DFT results

| crystal | space group | expt. | functional | V/N [Å3/atom] |
|---|---|---|---|---|
| Ag2GeS3 | Cmc2_1 | volume = 22.06 Å³/atom (diffraction) | SevenNet-l3i5 (machine-learned potential) | 23.1 |